Computed values

GeGa2Sb2Te7 in P3m1 by r2SCAN+rVV10 -> cell volume per atom 29.3 A^3/atom
CoNi$_2$Cu$_3$Sn$_2$ in Pm, No. 6, under uniaxial strain of +1.5% in the [100] direction by DFT-LDA -> cell volume per atom 12.7 A^3/atom
Zr$_2$CrSi$_6$ in C222, No. 21 by MACE-MPA-0 (machine-learned potential) -> cell volume per atom 15.0 A^3/atom
Li2TaVO6 in R3 by GGA-PBE -> cell volume per atom 10.3 A^3/atom
Zr5CuPb3 in P63/mcm, at 1 GPa by GGA-PBE -> cell volume per atom 21.9 A^3/atom
AlB$_5$N$_6$ in P3m1, No. 156 by PBE+D3(BJ) -> cell volume per atom 10.4 A^3/atom
LuGaO3 in R3c by MACE-MPA-0 (machine-learned potential) -> cell volume per atom 11.6 A^3/atom
In$_3$AlAs$_4$ in R3m, No. 160, (0001) biaxial strain, ε = -2.4% by GGA-PBEsol -> cell volume per atom 25.9 A^3/atom
hcp Al in P63/mmc by optB88-vdW -> cell volume per atom 17.0 A^3/atom; vs expt.: Al (Fm-3m): volume 16.60 Å³/atom (diffraction)
WMo$_7$N$_8$ in P3m1, No. 156, (0001) biaxial strain, ε = -4.5% by GGA-PBE -> cell volume per atom 9.5 A^3/atom
InGe2SbTe5 in P3m1 by rev-vdW-DF2 -> cell volume per atom 29.6 A^3/atom
KLi$_2$AuO$_2$ in P1, No. 1 by GGA-PBE -> cell volume per atom 16.0 A^3/atom
Ge$_2$Si$_4$C in Cm, No. 8, (010) biaxial strain, ε = -1% by PET-OMAD-S (machine-learned potential) -> cell volume per atom 17.2 A^3/atom
HfWC$_2$ in R$\bar{3}$m, No. 166, (11$\bar{2}$0) biaxial strain, ε = +1.2% by PET-MAD-S 1.6 (machine-learned potential) -> cell volume per atom 11.4 A^3/atom
Cd$_4$Mg$_3$SeTe$_6$ in R3m, No. 160 by PET-MAD-S 1.6 (machine-learned potential) -> cell volume per atom 33.6 A^3/atom
Ba2ZrTiO6 in P4/mmm, -0.8% biaxial strain in the (110) plane by GGA-PBE -> cell volume per atom 14.0 A^3/atom
In3GaN4 in P3m1, +0.5% biaxial strain in the (0001) plane by PET-OMat-S (machine-learned potential) -> cell volume per atom 15.1 A^3/atom
TiWO5 in Pm, at 2.5 GPa by GGA-PBEsol -> cell volume per atom 11.7 A^3/atom
rock-salt aluminium nitride by DFT-LDA -> cell volume per atom 8.1 A^3/atom; vs expt.: AlN (P63mc): volume 10.43 Å³/atom (diffraction)
tetragonal Sr2TiMoO6 in I4/m, -3% [100] uniaxial strain by CHGNet 0.3.0 (machine-learned potential) -> cell volume per atom 12.7 A^3/atom
phenacite-type trigermanium tetranitride, (0001) biaxial strain, ε = -3% by CHGNet 0.3.0+D3(BJ) (machine-learned potential) -> cell volume per atom 12.1 A^3/atom
MgCdZn2O4 in Cm by GGA-PBEsol -> cell volume per atom 12.9 A^3/atom
Mg4NSbCl2 in I-4m2 by GGA-PBEsol -> cell volume per atom 19.4 A^3/atom
LaYV2O8 in I-4m2 by GGA-PBE -> cell volume per atom 14.6 A^3/atom